Au-Cu-Sn compound AuCu₃Sn₄ (space group P3̄m1), Sn-site Ge (next to 3 Au and 3 Cu), 6.25% Ge-doped / GGA-PBEsol / lattice constant a: 4.156 Å / c-axis lattice parameter: 10.21 Å / average nearest-neighbor distance at the 6-coordinate dopant site: 2.660 Å / change in average atomic volume: -1.005 %
Pb2SnI6 (space group P-3m1), Se substituting for I (site 1 of 3), 1 in 24 / PBE+D3(BJ) / lattice constant a: 4.481 Å / c-axis lattice parameter: 20.94 Å / average nearest-neighbor distance at the 3-coordinate dopant site: 2.915 Å / change in average atomic volume: -1.977 %
AlSc4N5 (space group I4/m), S substituting for N (next to 2 Al and 4 Sc), 1 in 15 / GGA-PBEsol / lattice constant a: 7.039 Å / c-axis lattice parameter: 4.448 Å / average nearest-neighbor distance at the 6-coordinate dopant site: 2.401 Å / change in average atomic volume: 3.497 %
CsCNS (space group Pnma) / GGA-PBEsol / lattice constant a: 7.943 Å / unit-cell edge length b: 6.244 Å / c-axis lattice parameter: 8.264 Å; vs measured: a = 7.978, b = 6.332, c = 8.332 Å (diffraction, on the paper's own axes)
Sn₂S₃Se (space group Pmc2₁) / PBE+D3(BJ) / lattice constant a: 3.712 Å / unit-cell edge length b: 6.419 Å / c-axis lattice parameter: 11.74 Å / crystallographic density Dx: 4.897 g/cm3 / mean NN distance: 2.607 Å / average spacing between adjacent layers: 5.873 Å
Si2GeSn (space group P-4m2), Al substituting for Si, 1 in 16 / r²SCAN / lattice constant a: 4.084 Å / c-axis lattice parameter: 5.824 Å / average nearest-neighbor distance at the 4-coordinate dopant site: 2.547 Å / change in average atomic volume: 0.544 %
Si₄GeC₃ (space group P4̄3m), C-site P, 1 of 12 replaced / GGA-PBE / lattice constant a: 4.734 Å / average nearest-neighbor distance at the 4-coordinate dopant site: 2.290 Å / change in average atomic volume: 3.140 %
Cd₂Hg₃ZnTe₆ (cadmium mercury zinc telluride) (space group P3m1) / r²SCAN / lattice constant a: 4.591 Å / c-axis lattice parameter: 22.53 Å